Calculated properties

compound & space group & case & measured & theory & atomic volume [A^3/atom] \\
\hline
AsRhSe & Pca2_1 & - & - & DFT-PBEsol & 17.3 \\
HfPb2Se6Ti & P-1 & - & - & r2SCAN50 & 27.8 \\
SnTa3 & Cmcm & - & SnTa3 (Pm-3n): volume = 18.36 Å³/atom (diffraction) & DFT-HSE06 & 18.7 \\
Ga2Hg2Sr & I4/mmm & - & - & HSE12s & 24.5 \\
spinel CuGa2O4 & - & - & - & MACE-MPA-0 (machine-learned potential) & 10.7 \\
rock-salt MgSe & - & - & - & vdW-DF3-opt1 & 20.3 \\
Cd2Si2PSbAs2 & C2 & - & - & r2SCAN0 & 24.3 \\
kesterite Cu2Se4SnZn & I-4 & - & Cu2Se4SnZn (I-42m): volume = 22.93 Å³/atom (diffraction) & DFT-HSE06 & 23.5 \\
BHf5N4 & I4/m & at 6 GPa & - & DFT-PBEsol & 11.6 \\
CoMoTa2 & P4/mmm & - & - & BEEF-vdW & 15.7 \\
FeMnZn2 & Fm-3m & - & - & DFT-r2SCAN & 13.3 \\
BaCdHP & P6_3mc & - & - & DFT-r2SCAN & 23.3 \\
Mn2CoGa & F-43m & - & - & SevenNet-l3i5 (machine-learned potential) & 12.5 \\
Ga4Sr & Fmmm & - & Ga4Sr (I4/mmm): volume = 21.22 Å³/atom (120 K, diffraction) & PET-MAD-S 1.6 (machine-learned potential) & 20.8 \\
Cd3Te5Zn2 & I-4m2 & - & - & PET-OMAD-S (machine-learned potential) & 31.7 \\
Nb2Pt & P4/nmm & - & - & TPSS & 17.3 \\